Task: estimate the RS-DDH result for As substituting for P (site 1 of 2) in BaGe7P12 (R-3) (1 in 24).
Answer: theoretical largest energy gap near the Fermi level 1.518 eV and theoretical HOMO-LUMO energy gap ΔEHL 1.518 eV
Experimentally, undoped BaGe7P12 (R-3) has a band gap of 1.6 eV (powder, diffuse reflectance).

Q: What does LDA give for Bi substituting for Nb in Nb2C (P-3m1) (1 in 18) (remark: doubtful: it includes the strain energy of another functional's geometry)?
A: The energy of substitution is 3.8 eV.

Q: What does r²SCAN give for hexagonal Ti4SbN2S (11-20) (P-6m2) (t_film = 6.4 Å)?
A: The density of states within about 0.2 eV of the Fermi energy is 0.573 states/eV per atom.

Q: What does PET-OMat-S (machine-learned potential) give for Ni substituting for Zn in Hf3Pd3Zn2 (P63/mcm) (1 in 8)?
A: The energy of substitution is 0.4 eV.

Task: estimate the r²SCAN result for rhombohedral Hf6AlN (11-20) (R-3) (t_film = 4.1 Å).
Answer: surface energy 2.1 J m-2

Task: estimate the M08-SO result for tetragonal Ag2ClBr (I-42d).
Answer: theoretical largest energy gap near the Fermi level 4.864 eV and theoretical HOMO-LUMO energy gap ΔEHL 4.864 eV

Task: estimate the LDA result for HfSnGe2O8 (Imm2).
Answer: theoretical E_gap 1.7 eV

Q: What does PBEsol give for tetragonal Hf2TiGa2 (100) (P4/mbm) (t_film = 10.4 Å)?
A: The density of states within about 0.2 eV of the Fermi energy is 1.035 states/eV per atom, the spin polarisation in the vicinity of the Fermi level is 7.94 % and the maximum local spin moment is 0.891 μB.

Q: What does r2SCAN+SOC give for a neutral H interstitial in monoclinic La2ZnGa2 (C2/m) (30-atom host supercell, chemical potentials taken from the elemental phases) (remark: doubtful: it includes the strain energy of another functional's geometry)?
A: The ΔEf is -1.0 eV.

Q: What does HSE06 give for the (10-10) surface of Rh2Pt7 (P-31m) (4.1 Å film)?
A: The theoretical E_gap is 0.0 eV.

Q: What does rVV10 give for a nanosheet of rhombohedral Ag2RuBr6 (R-3) (2L)?
A: The theoretical E_gap is 0.0 eV.

Task: estimate the HSE12 result for orthorhombic HgGeSe (110) (Pmn2_1) (t_film = 13.3 Å).
Answer: theoretical lowest direct bandgap 1.206 eV